Calculated properties

* chalcopyrite silver aluminium sulfide [I-42d, no. 122], In at the Ag position (In(Ag)), 1/8 substitution: r²SCAN+rVV10 theoretical largest energy gap near the Fermi level 0.884 eV, theoretical energy of the lowest unoccupied state relative to the highest occupied state 0.685 eV [measured: undoped AgAlS2 (I-42d): band gap = 3.13 eV (single crystal, room-temperature gap)]
* Ga4Se3S [Pmn21], neutral Se vacancy (site 2 of 3), 32-atom cell: HSE06+D3(BJ) theoretical largest energy gap near the Fermi level 0.978 eV, theoretical energy of the lowest unoccupied state relative to the highest occupied state 0.978 eV
* MgCd3SeTe3 [P3m1, no. 156], neutral Te-on-Cd antisite (Te(Cd)) (next to 1 Se and 3 Te), 32 atoms per supercell: hybrid DFT (HSE06) theoretical largest energy gap near the Fermi level 0.752 eV, theoretical energy of the lowest unoccupied state relative to the highest occupied state 0.752 eV
* ordered Cd0.5Zn0.5I2 [P-4m2, no. 115], Ga at the Zn position (Ga(Zn)), 1/4 substitution: DFT (PBEsol) theoretical largest energy gap near the Fermi level 1.020 eV, theoretical energy of the lowest unoccupied state relative to the highest occupied state 0.000 eV
* AgNCO [Cmcm], Si substituting for O, 12.5% Si: rVV10 theoretical largest energy gap near the Fermi level 0.819 eV, theoretical energy of the lowest unoccupied state relative to the highest occupied state 0.078 eV [measured: undoped AgNCO (Cmcm): optical gap = 4.0 eV (optical)]
* thallium cadmium chloride [Imma, no. 74]: hybrid DFT (HSE06) theoretical largest energy gap near the Fermi level 3.491 eV, theoretical energy of the lowest unoccupied state relative to the highest occupied state 3.491 eV
* SbAsTe3 [Pnma, no. 62]: rVV10 theoretical largest energy gap near the Fermi level 0.471 eV, theoretical energy of the lowest unoccupied state relative to the highest occupied state 0.471 eV
* Cu2InGaTe4 [I-42m, no. 121], Al at the In position (Al(In)), 1/4 substitution: hybrid DFT (HSE06) theoretical largest energy gap near the Fermi level 0.804 eV, theoretical energy of the lowest unoccupied state relative to the highest occupied state 0.804 eV [measured: Cu2InGaTe4 (alloy, I-42d): band gap = 1.27 eV (film, optical absorption)]
* TiSi6C7 [Imm2, no. 44]: GFN1-xTB (tight binding) theoretical largest energy gap near the Fermi level 0.862 eV, theoretical energy of the lowest unoccupied state relative to the highest occupied state 0.862 eV
* Mg2CuTeO6 [P1, no. 1], neutral O-site vacancy (V(O)) (site 1 of 6), 30 atoms per supercell: DFT (r2SCAN) theoretical largest energy gap near the Fermi level 1.066 eV, theoretical energy of the lowest unoccupied state relative to the highest occupied state 0.653 eV
* SbTeBr [C2/m]: PBEsol+D3 theoretical largest energy gap near the Fermi level 0.786 eV, theoretical energy of the lowest unoccupied state relative to the highest occupied state 0.786 eV
* CaSc4NiO8 [R3m, no. 160], F at the O position (F(O)) (next to 1 Ni and 3 Sc), 1/16 substitution: hybrid DFT (HSE06) theoretical largest energy gap near the Fermi level 2.465 eV, theoretical energy of the lowest unoccupied state relative to the highest occupied state 2.465 eV, total magnetization of the cell 3 μB, highest spin magnetic moment among all atomic sites 1.739 μB
* ordered Cd0.125Zn0.875O [P3m1, no. 156]: hybrid DFT (HSE06) theoretical largest energy gap near the Fermi level 1.683 eV, theoretical energy of the lowest unoccupied state relative to the highest occupied state 1.683 eV
* delafossite copper indium oxide [R-3m, no. 166], Al at the In position (Al(In)), 1/7 substitution: DFT (r2SCAN) theoretical largest energy gap near the Fermi level 0.810 eV, theoretical energy of the lowest unoccupied state relative to the highest occupied state 0.810 eV
* KTaO3 [Pm-3m]: MS0 theoretical largest energy gap near the Fermi level 2.438 eV, theoretical energy of the lowest unoccupied state relative to the highest occupied state 2.438 eV [measured: band gap = 3.5 eV (n-type)]
* magnesium hexafluorotitanate [P-31c, no. 163], Bi at the Ti position (Bi(Ti)), 1/6 substitution: LAK theoretical largest energy gap near the Fermi level 2.389 eV, theoretical energy of the lowest unoccupied state relative to the highest occupied state 0.839 eV